{"compound": "Ba3SiO5", "space_group": "P-43m", "method": "MACE-MPA-0+D3(BJ) (machine-learned potential)", "remark": "without LO-TO splitting", "maximum zone-center phonon frequency (no LO-TO splitting) [cm⁻¹]": 833}
{"compound": "Ni3In", "space_group": "Pm-3m", "system": "+1% [110] uniaxial strain", "method": "DFT-PBEsol", "calculated band-gap energy [eV]": 0.00, "experiment": "unstrained Ni3In (P63/mmc): band gap 0 eV (a metal, no gap)"}
{"compound": "PdNi5", "space_group": "Cmmm", "method": "PET-OMat-S (machine-learned potential)", "lowest optical-branch frequency at the BZ center (negative for an imaginary mode) [cm⁻¹]": 148.5}
{"compound": "LaAuSn", "space_group": "P63mc", "system": "-2% biaxial strain in the (0001) plane", "method": "r2SCAN+D3(BJ)", "strain energy per atom [meV/atom]": 9.733, "average in-plane stress (tensile positive) [GPa]": -3.038}
{"compound": "RbAuC2", "space_group": "P4/mmm", "system": "-4.5% [001] uniaxial strain", "method": "DFT-r2SCAN", "average transverse strain [%]": 0.057}
{"compound": "TiVPd2Si4", "space_group": "P4/mmm", "method": "DFT (LDA)", "formation energy from the elements [eV atom⁻¹]": -0.51}
{"compound": "MgSeF", "space_group": "C2/m", "method": "DFT-r2SCAN", "lowest optical-branch frequency at the BZ center (negative for an imaginary mode) [cm⁻¹]": 80.75}
{"compound": "TaWMoAs3", "space_group": "R3", "method": "DFT-HSE06", "mean density of states in a window of roughly ±0.2 eV centred on EF [states/eV per atom]": 0.479}
{"compound": "SrRuZnH6", "space_group": "R3m", "system": "using the SrRuCdH6 cell parameters", "method": "DFT-HSE06", "remark": "without LO-TO splitting", "maximum zone-center phonon frequency (no LO-TO splitting) [cm⁻¹]": 1906}
{"compound": "ordered BeS0.5Te0.5", "space_group": "I-42d", "system": "+3.6% (001) biaxial strain", "method": "PET-OMat-S (machine-learned potential)", "volume [A^3/atom]": 18.9}
{"compound": "Ag7Sn", "space_group": "Fm-3m", "method": "rVV10", "formation energy from the elements [eV atom⁻¹]": 0.00}
{"compound": "KMgCuS2", "space_group": "P2/c", "method": "DFT-HSE06", "calculated band-gap energy [eV]": 3.73}
{"compound": "CdHgSSe", "space_group": "R3m", "method": "mBEEF", "remark": "doubtful: the gap is so narrow that the bands may be inverted", "directional harmonic mean hole mass ⟨1/mh*⟩⁻¹ [mₑ]": 0.103}
{"compound": "ordered HgSe0.4Te0.6", "space_group": "R3m", "method": "DFT-PBEsol", "formation energy from the elements [eV atom⁻¹]": -0.16}
{"compound": "Ta2V2Si4Sb3P", "space_group": "I4mm", "method": "LAK", "mean density of states in a window of roughly ±0.4 eV centred on EF [states/eV per atom]": 0.236}
{"compound": "InLaCuGa2", "space_group": "I-4m2", "method": "SOGGA11", "formation energy from the elements [eV atom⁻¹]": -0.48}
{"compound": "ScRhAu2", "space_group": "P4/mmm", "method": "DFT-PBEsol", "bulk elastic modulus [GPa]": 177}
{"compound": "Zr3AgZn2", "space_group": "P4mm", "method": "DFT-PBEsol", "product of resistivity and electron mean free path in the ab plane [10⁻¹⁶ Ω m²]": 14.69, "ρ0λ along c [10⁻¹⁶ Ω m²]": 29.79, "Voigt-Reuss-Hill Poisson ratio ν_VRH": 0.351, "longitudinal sound speed in the polycrystalline material [km s⁻¹]": 4.461, "transverse sound velocity vt of the polycrystalline aggregate [km s⁻¹]": 2.139, "Debye temperature from elastic wave velocities [K]": 271.0}
{"compound": "ordered Hf0.5Zr0.5Ag", "space_group": "P4mm", "method": "vdW-DF3-opt2", "formation energy from the elements [eV atom⁻¹]": -0.15}
{"compound": "MgAuAs", "space_group": "P63mc", "method": "DFT-PBEsol", "density ρ [g/cc]": 8.548, "mean nearest-neighbour distance [angstrom]": 2.688, "lattice parameter along the a axis [angstrom]": 4.287, "c-axis lattice parameter [angstrom]": 7.231, "average Mg-site bond length (12 nearest neighbors) [angstrom]": 3.090}
{"compound": "Au2CdSiSe3Te", "space_group": "Cm", "method": "DFT-HSE06", "calculated band-gap energy [eV]": 0.93}
{"compound": "B5N3Sb2", "space_group": "Imm2", "method": "DFT-HSE06", "remark": "doubtful: it includes the strain energy of another functional's geometry", "formation energy from the elements [eV atom⁻¹]": 0.05}
{"compound": "ordered Mg0.75Zn0.25S", "space_group": "I-42m", "method": "DFT-PBEsol", "formation energy from the elements [eV atom⁻¹]": -1.26}
{"compound": "TiTaAuC", "space_group": "R3m", "method": "DFT-r2SCAN", "product of resistivity and electron mean free path in the ab plane [10⁻¹⁶ Ω m²]": 24.79, "ρ0λ along c [10⁻¹⁶ Ω m²]": 65.78}
{"compound": "zinc-blende GaSb", "space_group": "F-43m", "system": "-1.5% biaxial strain in the (110) plane", "method": "PET-OMat-S+D3(BJ) (machine-learned potential)", "volume [A^3/atom]": 28.2}
{"compound": "RhGeO4", "space_group": "Cmmm", "system": "-1% [010] uniaxial strain", "method": "vdW-DF3-opt1", "calculated band-gap energy [eV]": 0.00}
{"compound": "Sc2ZrN3", "space_group": "Immm", "system": "-1.5% [010] uniaxial strain, lateral dimensions fixed", "method": "DFT-r2SCAN", "mean nearest-neighbour distance [angstrom]": 2.224, "smallest first-neighbour distance of nitrogen [angstrom]": 2.224, "maximum first-shell bond length around nitrogen [angstrom]": 2.274}
{"compound": "ZrCuPdAl", "space_group": "F-43m", "method": "DFT (LDA)", "formation energy from the elements [eV atom⁻¹]": -0.63}
{"compound": "Mg4Zn3In", "space_group": "P4/mmm", "method": "vdW-DF-C09", "volume [A^3/atom]": 18.5}
{"compound": "Hg3MgS4", "space_group": "P-43m", "method": "DFT-PBEsol", "formation energy from the elements [eV atom⁻¹]": -0.50}
{"compound": "Sr2CaPbS4", "space_group": "P2/m", "method": "GLLB-SC", "electron effective mass [mₑ]": 0.43}
{"compound": "In2Te", "space_group": "C2/m", "method": "DFT-PBEsol", "calculated band-gap energy [eV]": 0.00}